Calculated properties

With PBEsol+U, we obtain for monoclinic copper(II) fluoride in No. 14 a total (electronic + ionic) dielectric constant of 6.3.
With r²SCAN, we obtain for CdBeSe2 in No. 26 a total (electronic + ionic) dielectric constant of 9.3.
With r²SCAN, we obtain for CdSnF6 in No. 148 a total (electronic + ionic) dielectric constant of 5.6.
Calculations on B2 cesium auride with r²SCAN yield a total (electronic + ionic) dielectric constant of 8.5.
With r2SCAN and r2SCAN+rVV10, we obtain for In2SiTe6 in No. 15 a total (electronic + ionic) dielectric constant of 30.0.
With r2SCAN and r2SCAN+rVV10, we obtain for BeCdSn2As4 in I-4 a total (electronic + ionic) dielectric constant of 15.2.
With r²SCAN, we obtain for rubidium peroxide in No. 71 a total (electronic + ionic) dielectric constant of 5.6.
With PBEsol+U, we obtain for double perovskite Ba2MnWO6 in Fm-3m a total (electronic + ionic) dielectric constant of 34.8.
Calculations on Cu2InBSe4 in I-4 with r²SCAN yield a total (electronic + ionic) dielectric constant of 11.8.
Calculations on α-Y2TiO5 with r²SCAN yield a total (electronic + ionic) dielectric constant of 14.8.
With r2SCAN+U+rVV10 and HSE06, we obtain for CrXeF6 in P21/c a total (electronic + ionic) dielectric constant of 4.5.
Calculations on MnCr2Se4 in No. 12 with r2SCAN and PBEsol+U yield a total (electronic + ionic) dielectric constant of 19.4.
With r2SCAN+U and HSE06, we obtain for barium nickel pyrophosphate in No. 2 a total (electronic + ionic) dielectric constant of 7.8.
With r2SCAN and r2SCAN+rVV10, we obtain for Sr3P2S8 in No. 167 a total (electronic + ionic) dielectric constant of 8.0.
Calculations on Co-åkermanite (Ca2CoSi2O7) with r2SCAN+U and HSE06 yield a total (electronic + ionic) dielectric constant of 11.2. Measurements on Ca2CoSi2O7 (P-421m) find a static permittivity of 9 (along c, two-terminal capacitance at 1 MHz).
With r²SCAN, we obtain for Cu2ScGaO4 in No. 164 a total (electronic + ionic) dielectric constant of 11.2.